[AM05] Rb2NiF4 (I4/mmm), spins parallel: net magnetic moment μ = 0.29 Bohr magnetons per atom
[DFT (LDA)] Mn₄TiW (F-43m) (remark: doubtful: it includes the strain energy of another functional's geometry): formation energy from the elements = -0.20 eV atom⁻¹
[r2SCAN+D3(BJ)] GeF₄ (germanium(IV) fluoride) (C2/c), +1% biaxial strain in the (010) plane: calculated band gap = 6.60 eV
[DFT-HSE06] Cs₂F₆RbSc (Fm-3m): formation energy from the elements = -3.44 eV atom⁻¹
[DFT-r2SCAN] Au7Ni (I4/mmm): mass density = 17.90 g/cm^3, avg. NN distance rNN = 2.816 Å, unit-cell parameter a = 4.086 Å, c-axis lattice parameter = 15.98 Å, mean bond length between the Ni site and its 12 nearest neighbours = 2.824 Å
[HSE12s] Ga₃MoZr₄ (I4/mcm), at 16 GPa: V/N = 17.0 Å³/atom
[DFT-PBEsol] BiCu₂ScSe₄ (Amm2): unit-cell parameter a = 4.101 Å, b-axis lattice constant = 8.989 Å, c-axis lattice parameter = 10.54 Å, mass density = 5.958 g/cm^3, avg. NN distance rNN = 2.482 Å
[DFT-r2SCAN] GaNi₂Ti (P4/mmm), -0.8% biaxial strain in the (001) plane: mean density of states in a window of roughly ±0.2 eV centred on EF = 0.732 states/eV per atom, avg. Fermi velocity vF = 3.096 10⁵ m/s, E_strain = 1.055 meV atom⁻¹, average in-plane normal stress (+ tensile, − compressive) = -1.702 GPa
[DFT-r2SCAN] InB3AsSb3 (Amm2): mass density = 5.849 g/cm^3, avg. NN distance rNN = 2.260 Å, unit-cell parameter a = 3.850 Å, b-axis lattice constant = 7.783 Å, c-axis lattice parameter = 11.13 Å, mean bond length between the B site and its 4 nearest neighbours = 2.321 Å
[LAK] AlC₂W₂Zr (P6₃/mmc) (remark: doubtful: it includes the strain energy of another functional's geometry): formation energy from the elements = -0.31 eV atom⁻¹
[DFT-PBEsol] CdHfF6 (P-3): mass density = 5.261 g/cm^3, avg. NN distance rNN = 2.037 Å, unit-cell parameter a = 5.754 Å, c-axis lattice parameter = 13.37 Å
[DFT-PBEsol] In₃Pd₂PtTi₃ (P-62m): mean density of states in a window of roughly ±0.2 eV centred on EF = 0.690 states/eV per atom, spin polarisation in the vicinity of the Fermi level = -12.68 %, maximum site-projected spin moment = 0.313 μ_B
[optB88-vdW] InPTe (C2/m): V/N = 30.3 Å³/atom
[DFT-PBEsol] Sr2CuFeO3Se (P4/nmm): mean density of states in a window of roughly ±0.4 eV centred on EF = 0.385 states/eV per atom, spin polarisation in the vicinity of the Fermi level = -64.32 %, maximum site-projected spin moment = 3.474 μ_B; vs measured: ordered moment = 4.07 μB (for Fe, 1.5 K, neutron powder diffraction)
[optB88-vdW] BaZnO2 (P3121), -2.4% biaxial strain in the (10-10) plane, other dimensions held (remark: doubtful): orientationally averaged effective hole mass (harmonic average) = 3.219 m_e
[BLYP+D3(BJ)] AuC₂Cs (P4₂/mmc): conduction-band effective mass = 0.34 m_e